Task: estimate the DFT-PBE result for a neutral Mo-on-Ti antisite in TiMoSi2 in Pmn21 (32-atom cell, from the pure elements).
Answer: energy of formation 0.97 eV

Task: estimate the DFT-r2SCAN result for the (110) SrHf5 surface in P2/m, monoclinic (11.1 Å film).
Answer: E_surf 1.27 J m-2

Q: What does PBEsol+D3(BJ) give for the (11-20) KSr2AsI2 surface in P-6m2, hexagonal (4.5 Å film)?
A: The EA is 1.58 eV.

Task: estimate the DFT-PBEsol result for a Pb atom occupying a Ga lattice site (next to 3 P and 1 Sb) in ordered In0.5Ga0.5P0.25Sb0.75 in R3m, rhombohedral (12.5% Pb).
Answer: electronic density of states near the Fermi level (within about 0.4 eV) 0.161 states/eV per atom

Task: estimate the DFT-PBE result for the (010) GeSi2N4 surface in P21/m, monoclinic (6.0 Å film).
Answer: calculated energy gap 1.53 eV

Q: What does PBEsol+D3 give for the (001) pyrite-type GeO2 surface (4.8 Å film)?
A: The EA is 6.39 eV.

Q: What does DFT (LDA) give for W2MoGeSi5 in Fmm2, orthorhombic?
A: The a-axis length is 4.533 Å, the unit cell dimension b is 13.61 Å, the cell parameter along the c axis is 7.845 Å, the D_calc is 9.284 g/cm^3, the average nearest-neighbour interatomic distance is 2.583 Å and the shortest nearest-neighbor distance is 2.575 Å.

Q: What does DFT-PBE give for B2 CoGa in Pm-3m?
A: The volume is 12.1 Å3/atom.
In the lab, CoGa (Pm-3m) shows a volume of 11.98 Å³/atom (diffraction).

Task: estimate the DFT (LDA) result for HfZrO4 in Pc.
Answer: a-axis length 5.014 Å, unit cell dimension b 4.998 Å, cell parameter along the c axis 5.196 Å, D_calc 8.510 g/cm^3, average nearest-neighbour interatomic distance 2.052 Å and β angle of the conventional unit cell 90.16 degrees

Task: estimate the DFT-r2SCAN result for ordered SnS1.25Te0.25Se0.5 in Cm, monoclinic.
Answer: volume 26.0 Å3/atom

Task: estimate the DFT-PBE result for La4BiSb in I4mm, tetragonal.
Answer: elastic modulus C33 101.0 GPa, elastic modulus C44 23.72 GPa, VRH Poisson's ratio 0.263, longitudinal sound velocity vl (polycrystalline) 3.435 km/s, vt (polycrystal) 1.948 km/s and Debye temperature (elastic) 199.7 K

Q: What does SevenNet-0 (machine-learned potential) give for the (100) In2Al2S5O surface in C2, monoclinic (13.6 Å film)?
A: The E_surf is 0.37 J m-2.

Q: What does DFT-r2SCAN give for MgCd3O4 in Pm-3m?
A: The ΔEf is -1.60 eV per atom.

Q: What does revPBE give for the (111) surface of L12 AuCu3 in Pm-3m (8.6 Å film)?
A: The E_surf is 1.24 J m-2.

Task: estimate the DFT-r2SCAN result for the (010) Al2GeSiO7 surface in Cm, monoclinic (11.8 Å film).
Answer: E_surf 1.89 J m-2

Task: estimate the DFT-PBE result for HfSiZrTiO8 in Pmm2, orthorhombic.
Answer: ΔEf -3.06 eV per atom